First-principles data

Ba8Mn13Pd3O40 [P-1, No. 2]
functional: r2SCAN+U
mean atomic volume: 13.1 Å3/atom

BaReO3 [Pn-3, No. 201]
functional: DFT-r2SCAN
mean atomic volume: 14.3 Å3/atom

MnB [I4_1/amd, No. 141]
functional: DFT-r2SCAN
mean atomic volume: 8.4 Å3/atom
observed: MnB (Pnma): volume 8.59 Å³/atom (300 K, diffraction)

Hf3Ni3Sb2As2 [I2_13, No. 199]
functional: DFT-r2SCAN
mean atomic volume: 17.2 Å3/atom

Sr2GdTaO6 [I4/m, No. 87]
functional: DFT-HSE06
mean atomic volume: 14.4 Å3/atom

alpha-YSF [P4/nmm, No. 129]
functional: DFT-HSE06
mean atomic volume: 16.1 Å3/atom
observed: YSF (P63/mmc): volume 19.75 Å³/atom (diffraction)

ordered Ge0.5Si0.5O2 [I-4, No. 82]
functional: DFT-PBE
mean atomic volume: 15.9 Å3/atom

GaSiSe [R-3m]
functional: r2SCAN+rVV10
mean atomic volume: 23.0 Å3/atom

Rb2ZnCo2Se4 [P4_2/nnm, No. 134]
functional: DFT-r2SCAN
mean atomic volume: 25.9 Å3/atom

NaLiBeF4 [P-3m1, No. 164]
functional: DFT-r2SCAN
mean atomic volume: 10.3 Å3/atom

YPtAs [P6_3/mmc, No. 194]
functional: DFT-r2SCAN
mean atomic volume: 20.2 Å3/atom

HgO [R-3, No. 148]
functional: r2SCAN+rVV10
mean atomic volume: 18.6 Å3/atom
observed: HgO (Imm2): volume 16.13 Å³/atom (diffraction)

(C3H7N2S3)(SCN) [P1, No. 1]
functional: r2SCAN+D4
mean atomic volume: 13.9 Å3/atom

K2TiBr6 [P2_1/c, No. 14]
functional: DFT-PBE
mean atomic volume: 34.7 Å3/atom

BaSO4 [P-1, No. 2]
functional: DFT-r2SCAN
mean atomic volume: 14.3 Å3/atom
observed: BaSO4 (Pnma): volume 14.45 Å³/atom (diffraction)

delafossite CuAlO2 [R-3m]
functional: r2SCANh
mean atomic volume: 9.8 Å3/atom
observed: volume 10.04 Å³/atom (diffraction)

gamma-KNO3
functional: r2SCANh
mean atomic volume: 15.1 Å3/atom
observed: volume 15.04 Å³/atom (123 K, diffraction)

K3SeF [Pm-3m, No. 221]
functional: DFT-r2SCAN
mean atomic volume: 26.4 Å3/atom

SrCeF6 [Amm2, No. 38]
functional: r2SCAN+rVV10
mean atomic volume: 13.5 Å3/atom

NdPtSb [P6_3mc, No. 186]
functional: DFT-PBEsol
mean atomic volume: 23.4 Å3/atom

IrPdB [Fdd2]
functional: DFT-PBE
mean atomic volume: 12.6 Å3/atom
observed: volume 12.26 Å³/atom (diffraction)

Cs2GeF6 [Fm-3m, No. 225]
functional: PBE0
mean atomic volume: 21.1 Å3/atom
observed: volume 20.18 Å³/atom (diffraction)

Lu3Ta2O9(OH) [Pc, No. 7]
functional: r2SCANh
mean atomic volume: 11.5 Å3/atom

RaZrF6 [R-3, No. 148]
functional: r2SCAN+rVV10
mean atomic volume: 15.2 Å3/atom

Pb2TeO2F4 [C2/m, No. 12]
functional: r2SCAN+rVV10
mean atomic volume: 17.6 Å3/atom

NaCuBr4 [P-1, No. 2]
functional: r2SCAN+rVV10
mean atomic volume: 27.5 Å3/atom

Au2O in the cuprite structure
functional: DFT-r2SCAN
mean atomic volume: 17.6 Å3/atom

(H3O)K3(HSO4)4 [P1, No. 1]
functional: r2SCAN+rVV10
mean atomic volume: 12.1 Å3/atom

GdAlF6 [Fm-3m, No. 225]
functional: DFT-PBE
mean atomic volume: 16.7 Å3/atom

Lu2ThPd2 [R-3, No. 148]
functional: DFT-r2SCAN
mean atomic volume: 23.8 Å3/atom

Hf2Pd3 [I4/mmm]
functional: DFT-r2SCAN
mean atomic volume: 17.4 Å3/atom

Na2ZrF6 [P-31m, No. 162]
functional: DFT-PBE
mean atomic volume: 14.7 Å3/atom
observed: Na2ZrF6 (P21/c): volume 13.34 Å³/atom (diffraction)